Calculated properties

## Y<sub>4</sub>SnTe<sub>4</sub> in C2/m, no. 12
DFT-HSE06 results
theoretical band gap: 0.00 eV

## Hg3Zn2S2Te3 in Imm2
HISS results
theoretical band gap: 0.85 eV

## IAtCl<sub>2</sub> in P-1, no. 2, external pressure of 1.5 GPa
TM results
theoretical band gap: 0.68 eV

## Mg<sub>2</sub>PN<sub>3</sub> in Cmc2<sub>1</sub>, no. 36
DFT (LDA) results
theoretical band gap: 3.69 eV
experimental value: band gap 5.0 eV (powder, diffuse reflectance)

## NiAuSn<sub>2</sub> in P2<sub>1</sub>/m, no. 11
HSE12s results
theoretical band gap: 0.00 eV

## Sn2ZnN in P63/mmc
DFT (LDA) results
theoretical band gap: 0.00 eV

## Hf<sub>5</sub>Ir in C2/m, no. 12
HISS results
theoretical band gap: 0.00 eV

## MnHgCl<sub>2</sub> in C2/m, no. 12
DFT-HSE06 results
theoretical band gap: 2.17 eV

## CaYFe<sub>2</sub>O<sub>5</sub> in P4/mmm, no. 123
HSE12s results
theoretical band gap: 0.00 eV

## Nb6V5Ni in Immm
DFT-HSE06 results
theoretical band gap: 0.00 eV

## SrNiPdSi in P-3m1
SOGGA results
theoretical band gap: 0.00 eV

## Be<sub>2</sub>Mg<sub>3</sub>Se<sub>2</sub>Te<sub>3</sub> in R3m, no. 160
DFT-HSE06 results
theoretical band gap: 2.26 eV